First-principles data

Task: estimate the DFT (PBE) result for Rh11PdNi2B6 (Cm).
Answer: unit cell dimension a 13.01 Å, unit cell dimension b 7.540 Å, unit-cell edge length c 4.689 Å and angle β between the conventional lattice vectors a and c 90.10 degrees

Q: What does DFT (PBEsol) give for monoclinic BaNi2As2 (C2/m) (-1.6% biaxial strain in the (001) plane)?
A: The unit cell dimension a is 11.82 Å, the unit cell dimension b is 4.045 Å, the unit-cell edge length c is 4.188 Å, the theoretical density is 7.104 g/cc, the ⟨d_NN⟩ is 2.518 Å and the smallest first-neighbour distance of nickel is 2.315 Å.

Q: What does DFT (PBE) give for hexagonal LaCeBr6 (P-6)?
A: The unit cell dimension a is 8.191 Å, the unit-cell edge length c is 4.410 Å, the theoretical density is 4.915 g/cc, the ⟨d_NN⟩ is 3.072 Å, the smallest first-neighbour distance of lanthanum is 3.081 Å and the d_max from La to its first coordination shell is 3.261 Å.

Task: estimate the DFT (PBE) result for TiSiO4 (C2).
Answer: unit cell dimension a 9.234 Å, unit cell dimension b 5.297 Å, unit-cell edge length c 9.293 Å, theoretical density 2.045 g/cc, ⟨d_NN⟩ 1.705 Å and angle β between the conventional lattice vectors a and c 91.01 degrees

Task: estimate the DFT (PBEsol) result for trigonal SrMn2As2 (P-3m1) (-1% biaxial strain in the (0001) plane) (remark: not the ground state).
Answer: unit cell dimension a 3.922 Å, unit-cell edge length c 7.297 Å, theoretical density 5.933 g/cc, ⟨d_NN⟩ 2.510 Å, smallest first-neighbour distance of manganese 2.370 Å and d_max from Mn to its first coordination shell 2.399 Å
Experiment gives SrMn2As2 (trigonal, corrugated honeycomb Mn layers, P-3m1) a = 4.29, c = 7.24 Å (single crystal, 5 K, single-crystal neutron diffraction).

Q: What does PBE+D3(BJ) give for trigonal Se (-0.8% biaxial strain in the (0001) plane)?
A: The unit cell dimension a is 4.025 Å, the unit-cell edge length c is 5.155 Å, the theoretical density is 5.439 g/cc, the ⟨d_NN⟩ is 2.447 Å, the smallest first-neighbour distance of selenium is 2.447 Å and the d_max from Se to its first coordination shell is 2.447 Å.
When unstrained Se (grey, P3121) is measured, the density is 4.82 g/cm³ (293 K). When unstrained Se (hexagonal A8, P3121) is measured, a = 4.366, c = 4.954 Å.

Task: estimate the DFT (PBEsol) result for hexagonal CuGa2SiN4 (P-6m2).
Answer: unit cell dimension a 3.189 Å, unit-cell edge length c 9.351 Å, theoretical density 5.787 g/cc, ⟨d_NN⟩ 1.889 Å, smallest first-neighbour distance of nitrogen 1.841 Å and d_max from N to its first coordination shell 1.959 Å

Task: estimate the r2SCAN meta-GGA result for cubic KBaTiNbO6 (F-43m).
Answer: unit cell dimension a 7.995 Å, theoretical density 5.371 g/cc and ⟨d_NN⟩ 2.161 Å

Task: estimate the r2SCAN+rVV10 result for orthorhombic PbS (Cmcm).
Answer: unit cell dimension a 4.130 Å, unit cell dimension b 11.73 Å, unit-cell edge length c 4.259 Å, theoretical density 7.700 g/cc and ⟨d_NN⟩ 2.682 Å
Experiment gives PbS (galena, Fm-3m) a density of 7.6 g/cm³.

Task: estimate the r2SCAN meta-GGA result for WCS (C2/m) (at 7.5 GPa).
Answer: unit cell dimension a 8.283 Å, unit cell dimension b 3.061 Å, unit-cell edge length c 6.451 Å, theoretical density 10.94 g/cc, ⟨d_NN⟩ 2.056 Å and smallest first-neighbour distance of tungsten 2.174 Å

Q: What does PBE+U give for SrCrGeO5 (C2/c)?
A: The unit cell dimension a is 6.845 Å, the unit cell dimension b is 9.149 Å, the unit-cell edge length c is 7.160 Å and the angle β between the conventional lattice vectors a and c is 113.5 degrees.

Task: estimate the DFT (PBE) result for tetragonal W2CuAl5 (P4/mmm) (-0.8% biaxial strain in the (110) plane).
Answer: unit cell dimension a 3.772 Å, unit-cell edge length c 8.184 Å, theoretical density 8.073 g/cc, ⟨d_NN⟩ 2.653 Å, smallest first-neighbour distance of tungsten 2.653 Å and d_max from W to its first coordination shell 2.846 Å

Task: estimate the DFT (PBEsol) result for stishovite (SiO2) (-1.2% uniaxial strain along [110]).
Answer: unit cell dimension a 4.167 Å, unit-cell edge length c 2.693 Å, theoretical density 4.268 g/cc, ⟨d_NN⟩ 1.769 Å, smallest first-neighbour distance of silicon 1.765 Å and d_max from Si to its first coordination shell 1.810 Å
Measurements on unstrained SiO2 (P42/mnm) find a = 4.179, c = 2.665 Å (powder). Measurements on unstrained SiO2 (stishovite, P42/mnm) find a density of 4.28 g/cm³ (ambient conditions).

Q: What does PBE+U give for orthorhombic Sr2InFeO5 (Ima2)?
A: The unit cell dimension a is 16.53 Å, the unit cell dimension b is 5.712 Å and the unit-cell edge length c is 5.589 Å.

Task: estimate the DFT (PBE) result for Pt2GeSi (Pmc21).
Answer: unit cell dimension a 3.701 Å, unit cell dimension b 6.081 Å, unit-cell edge length c 5.741 Å, theoretical density 12.62 g/cc and ⟨d_NN⟩ 2.450 Å

Q: What does DFT (PBEsol) give for rhombohedral CaZrPd4Bi2 (R-3m) (at 2 GPa)?
A: The unit cell dimension a is 4.745 Å, the unit-cell edge length c is 23.71 Å, the theoretical density is 10.51 g/cc, the ⟨d_NN⟩ is 2.781 Å, the smallest first-neighbour distance of zirconium is 2.668 Å and the d_max from Zr to its first coordination shell is 2.839 Å.

Q: What does DFT (PBE) give for orthorhombic FeCoPtNi (Pmmm)?
A: The unit cell dimension a is 3.644 Å, the unit cell dimension b is 3.662 Å, the unit-cell edge length c is 3.735 Å, the theoretical density is 12.28 g/cc, the ⟨d_NN⟩ is 2.583 Å and the smallest first-neighbour distance of nickel is 2.583 Å.

Task: estimate the PBE+D3(BJ) result for tetragonal SrZrO2I2 (P4mm).
Answer: unit cell dimension a 3.852 Å, unit-cell edge length c 9.360 Å, theoretical density 5.557 g/cc and ⟨d_NN⟩ 2.570 Å

Q: What does DFT (PBEsol) give for rhombohedral SrAg4SbBi (R3m)?
A: The unit cell dimension a is 4.723 Å, the unit-cell edge length c is 25.06 Å, the theoretical density is 8.745 g/cc and the ⟨d_NN⟩ is 2.902 Å.

Q: What does DFT (PBEsol) give for hexagonal TiCo (P-6m2)?
A: The unit cell dimension a is 2.821 Å, the unit-cell edge length c is 3.757 Å, the theoretical density is 6.851 g/cc, the ⟨d_NN⟩ is 2.486 Å and the shortest interatomic distance involving Co is 2.486 Å.

Task: estimate the DFT (PBEsol) result for Zn4SSe2Te (Pmm2).
Answer: unit cell dimension a 4.019 Å, unit cell dimension b 4.020 Å, unit-cell edge length c 11.28 Å, theoretical density 5.278 g/cc, ⟨d_NN⟩ 2.430 Å and smallest first-neighbour distance of zinc 2.362 Å

Task: estimate the r2SCAN meta-GGA result for tetragonal ThSbTe (P4/nmm) (+1.5% biaxial strain in the (001) plane).
Answer: unit cell dimension a 4.517 Å, unit-cell edge length c 9.062 Å, theoretical density 8.648 g/cc, ⟨d_NN⟩ 3.270 Å, smallest first-neighbour distance of tellurium 3.336 Å and d_max from Te to its first coordination shell 3.338 Å

Q: What does DFT (PBEsol) give for CoFe (I41/amd)?
A: The unit cell dimension a is 3.449 Å, the unit-cell edge length c is 7.267 Å, the theoretical density is 8.821 g/cc, the ⟨d_NN⟩ is 2.439 Å and the shortest interatomic distance involving Co is 2.439 Å.
Measurements on CoFe (phase not stated) find a density of 8.3 g/cm³ (Permendur, nominal 50% Co).

Q: What does DFT-LDA give for rhombohedral Li2NbOsO6 (R3)?
A: The unit cell dimension a is 5.076 Å, the unit-cell edge length c is 13.52 Å, the theoretical density is 6.494 g/cc and the ⟨d_NN⟩ is 1.941 Å.

Q: What does DFT (PBE) give for tetragonal Mg7MnAs4 (P-42m)?
A: The unit cell dimension a is 6.225 Å, the unit-cell edge length c is 7.176 Å, the theoretical density is 3.134 g/cc, the ⟨d_NN⟩ is 2.646 Å, the smallest first-neighbour distance of manganese is 2.488 Å and the d_max from Mn to its first coordination shell is 2.488 Å.

Q: What does rev-vdW-DF2 give for trigonal Ge2TiSbTe5 (P3m1) (-3% uniaxial strain along [11-20])?
A: The unit cell dimension a is 4.138 Å, the unit-cell edge length c is 17.23 Å, the theoretical density is 6.312 g/cc, the ⟨d_NN⟩ is 2.862 Å, the smallest first-neighbour distance of tellurium is 2.819 Å and the d_max from Te to its first coordination shell is 3.137 Å.

Q: What does r2SCAN meta-GGA give for AgAsSe2 (R-3m)?
A: The unit cell dimension a is 3.893 Å, the unit-cell edge length c is 19.59 Å, the theoretical density is 6.601 g/cc, the ⟨d_NN⟩ is 2.753 Å, the smallest first-neighbour distance of arsenic is 2.728 Å and the d_max from As to its first coordination shell is 2.728 Å.
Measurements on it find a = 3.915, c = 20.376 Å (diffraction).

Task: estimate the DFT (PBE) result for orthorhombic SnSi7 (Pmm2).
Answer: unit cell dimension a 3.962 Å, unit cell dimension b 7.935 Å, unit-cell edge length c 5.617 Å, theoretical density 2.965 g/cc and ⟨d_NN⟩ 2.395 Å

Q: What does DFT (PBE) give for ErNi4As2 (P42/mnm)?
A: The unit cell dimension a is 7.201 Å and the unit-cell edge length c is 3.775 Å.
When ErNi4As2 (P42/mnm) is measured, a = 7.216, c = 3.757 Å (diffraction).

Task: estimate the DFT (PBE) result for orthorhombic Tb4Fe13B4 (Cmmm).
Answer: unit cell dimension a 12.24 Å, unit cell dimension b 12.27 Å and unit-cell edge length c 3.963 Å

Task: estimate the DFT (PBE) result for mu-Ta7Fe6 (spins ferromagnetic).
Answer: unit cell dimension a 4.939 Å, unit-cell edge length c 27.08 Å, theoretical density 13.95 g/cc and ⟨d_NN⟩ 2.575 Å

Q: What does DFT (PBEsol) give for orthorhombic K2TaNbO6 (Amm2) (-0.75% biaxial strain in the (001) plane)?
A: The unit cell dimension a is 3.952 Å, the unit cell dimension b is 7.904 Å, the unit-cell edge length c is 8.087 Å, the theoretical density is 5.891 g/cc, the ⟨d_NN⟩ is 2.104 Å and the smallest first-neighbour distance of niobium is 1.891 Å.